Simulation summary

## SnGe3Pb6 (I-4m2)
GGA-PBEsol results
bulk modulus B_0: 37 GPa

## Si5C3 (I-42m), ε_[001] = +3%, uniaxial
SevenNet-l3i5 (machine-learned potential) results
average volume per atom: 12.8 Å^3/atom

## AgAu3SnSb (Pmm2)
PET-MAD-S 1.6 (machine-learned potential) results
max. Γ phonon freq. (computed cell): 131.6 cm^-1
energy relative to the composition-weighted average of Ag4SnSb and Au4SnSb in their P4mm forms: -46.03 meV atom⁻¹

## CaLa2HfO6 (R3)
EV93 results
remark: doubtful
electron effective mass: 6.25 m₀

## Rh2PdAuNi4Ge4 (I4mm)
r2SCAN meta-GGA results
DOS within ~0.4 eV of E_F: 0.299 states/eV per atom

## pyrite PtN2, ε_[001] = -0.75%, uniaxial
HSE06 hybrid DFT results
calculated band gap: 2.48 eV

## Sr2LaAl9 (R-3m), on the lattice of Ca2LaAl9
GGA-PBEsol results
phonon contribution to the basal-plane electrical resistivity at room temperature: 27.61 μΩ·cm
phonon-limited electrical resistivity ρ_c at room temperature: 35.84 μΩ·cm
electron-phonon coupling strength λ: 0.373
average distance an electron travels between collisions at room temperature: 7.359 nm

## omega-Ti, ε_[0001] = +0.75%, uniaxial
r2SCAN meta-GGA results
average volume per atom: 17.1 Å^3/atom
observed: unstrained Ti (P63/mmc): volume 17.66 Å³/atom (diffraction)

## Cd4Zn2SSe5 (P3m1)
PET-OMat-S (machine-learned potential) results
lowest zone-center optical phonon frequency (negative if imaginary): 24.10 cm^-1
Tr(κ_L)/3 at room temperature: 3.992 W/(m K)
lattice thermal conductivity perpendicular to the c axis at room temperature: 4.141 W/(m K)
phonon thermal conductivity along the c-axis at room temperature: 3.695 W/(m K)
average κ_L at room temperature (isotopically pure): 4.085 W/(m K)

## Pt3Au2Cu (P-3m1)
MN15-L results
DOS within ~0.2 eV of E_F: 0.457 states/eV per atom

## Li2ZnSiSe4 (I-4)
PET-MAD-S 1.6 (machine-learned potential) results
lowest zone-center optical phonon frequency (negative if imaginary): 66.27 cm^-1

## AsP3O4F4 (P1)
DFT-LDA results
remark: doubtful: it includes the strain energy of another functional's geometry
formation enthalpy: -2.06 eV atom⁻¹

## BaTiP2S8 (P-3), (0001) in-plane biaxial strain of +4.5%, no out-of-plane cell relaxation
DD-RSH-CAM results
calculated smallest direct gap: 1.972 eV

## WNbCSn (P-6m2)
r2SCAN+SOC results
average volume per atom: 15.3 Å^3/atom

## chalcopyrite CdSiAs2
HSE06 hybrid DFT results
calculated band gap: 1.44 eV
observed: band gap 1.6 eV (chalcopyrite, 298 K)

## InGa3N4 (P-4m2), ε_[100] = +2.25%, uniaxial
HSE06 hybrid DFT results
calculated band gap: 1.95 eV
observed: In0.25Ga0.75N (alloy, wurtzite, P63mc): band gap 2.71 eV (film, spectroscopic ellipsometry)

## InVSe2 (P-6m2)
r2SCAN meta-GGA results
average volume per atom: 21.6 Å^3/atom

## Sn7Ge3Si2 (P3m1)
DFT-LDA results
average volume per atom: 28.7 Å^3/atom

## Ca2RhZn3 (R-3m)
PET-MAD-S 1.6 (machine-learned potential) results
isotropic shear modulus μ (Hill approximation): 24.87 GPa
polycrystalline Young's modulus (Hill): 66.73 GPa
elastic modulus C11: 93.40 GPa
elastic modulus C12: 53.93 GPa
elastic modulus C13: 54.34 GPa
elastic modulus C33: 127.2 GPa

## L10 FeCo (P4/mmm)
HSE06 hybrid DFT results
calculated band gap: 0.00 eV
observed: FeCo (phase not stated): band gap 0 eV (metallic, no gap)

## V2Mo (I4/mmm)
r2SCAN+SOC results
average volume per atom: 13.9 Å^3/atom

## CsKAg2Te2 (P-3m1), keeping the CsKNa2Te2 lattice
r2SCAN meta-GGA results
remark: without LO-TO splitting
highest Γ-point phonon frequency: 143 cm^-1

## CuSn2 (C2/m)
GGA-PBEsol results
electron-phonon resistivity at 300 K: 11.2 μΩ·cm

## LiYS2 (P-3m1)
WC results
orientationally averaged effective hole mass (harmonic average): 0.532 m₀

## KNaMg2Sn4O10F2 (C2/m)
GGA-PBEsol results
average volume per atom: 15.8 Å^3/atom

## In4N2PAs (I-4), +1.5% biaxial strain parallel to (001)
optB88-vdW results
strain energy: 2.493 meV atom⁻¹
average in-plane stress (σ_xx + σ_yy)/2 (tensile > 0): 1.283 GPa

## Sc4SSe3Te2 (R3m), keeping the In4SSe3Te2 lattice
HISS results
calculated smallest direct gap: 2.442 eV

## LiSc2BiO6 (R3)
DFT-LDA results
remark: doubtful: it includes the strain energy of another functional's geometry
formation enthalpy: -2.70 eV atom⁻¹

## SrNi2As2 (P-3m1)
TM results
formation enthalpy: -0.55 eV atom⁻¹

## In6N3PAs2 (P31m), at 6 GPa
OFR2 results
calculated band gap: 0.00 eV

## TaW2Ga (P4/mmm)
WC results
formation enthalpy: 0.09 eV atom⁻¹

## Zn5S2Se2Te (I-4m2)
r2SCAN meta-GGA results
calculated band gap: 1.66 eV